DFT-r2SCAN gives SiC in #8 a formation energy of -0.06 eV/atom. When SiC (phase not stated) is measured, the formation enthalpy is -15 kcal/mol (298 K).
LDA+U gives SrLaCuO4 in #65 (biaxial ε∥ = -1.6%, (001) plane) a density of states within about 0.4 eV of the Fermi level of 0.262 states/eV per atom.
DFT (LDA) predicts that an atomically thin sheet of Ge2PBr (in-plane εxx = εyy = -2%) has a calculated band gap of 0.94 eV.
vdW-DF-cx gives InAuN2 in #166 a volume of 12.6 Å³/atom.
GFN1-xTB (tight binding) predicts that Sn2Ge5Si in P3m1 (+1.5% uniaxial strain along [0001]) has an energy relative to the unstrained cell of 1.862 meV/atom and a uniaxial stress, positive in tension of 1.478 GPa.
rSCAN predicts that TaNbC2 in #187 has a density of states within about 0.2 eV of the Fermi level of 0.424 states/eV per atom and a mean Fermi velocity of 6.243 10⁵ m/s.
DFT-r2SCAN predicts that Ba2YCu3O8 in #123 (biaxial ε∥ = +1.5%, (100) plane) has a volume of 12.5 Å³/atom.
HSE06@PBE predicts that BN in #216 (at a pressure of 6 GPa) has a calculated smallest direct gap of 10.62 eV. Measurements on BN (hexagonal layered, P63/mmc) find a smallest direct gap of 6.36 eV (film, 300 K, photocurrent excitation spectroscopy).
DFT-PBE predicts that TaCo2Cu in #156 has a magnetic moment of 0.73 μB/atom.
DFT-PBE gives Cd3ZnN in #221 a density of 6.945 g/cm³, a mean distance to the nearest neighbour of 2.510 Å, a lattice constant a of 4.636 Å and a mean distance from the Cd site to its 2 nearest neighbours of 2.318 Å.
PBE+rVV10L gives Heusler LiPd2Ge in #225 a volume of 13.9 Å³/atom.
PBE+D3(BJ) predicts that Ga6N5P in #187 has a calculated band gap of 0.25 eV.